Within DFT (LDA), Ca2Ni3As [#166] is found to have a D(E) averaged from about 0.2 eV below to about 0.2 eV above E_F of 0.559 states/eV per atom.
Ca2LaPt2PdPb3 [Amm2] was studied in vdW-DF-cx, where its D(E) averaged from about 0.2 eV below to about 0.2 eV above E_F equals 0.553 states/eV per atom.
Sc2Pt11AuIn2 [#139] was studied in PET-OMat-S (machine-learned potential), where its ΔE_f equals -0.70 eV per atom.
Within PET-OMAD-S+D3(BJ) (machine-learned potential), TaNbN2 [#44] ((001) biaxial strain, ε = -2%) is found to have a volume of 10.1 Å3/atom.
Mo2N [#162] was studied in DFT-PBEsol, where its ΔE_f equals -0.42 eV per atom. Experiment gives Mo2N (I41/amd) a formation enthalpy of -0.2405 eV/atom (powder, 298 K, combustion calorimetry).
Within DFT-r2SCAN, ScTiPt [#189] is found to have a density of 8.597 g cm⁻³, a mean nearest-neighbour distance of 2.630 angstrom, a unit cell dimension a of 6.592 angstrom, a c-axis lattice parameter of 4.432 angstrom and a mean radius of the first coordination shell around the platinum site of 2.666 angstrom.
FePt6Cu [#139] was studied in DFT-PBEsol, where its ΔE_f equals -0.15 eV per atom.
Within DFT-PBEsol, InB3N3P [#38] is found to have a longest center-to-vertex distance in the In coordination polyhedron of 2.226 angstrom.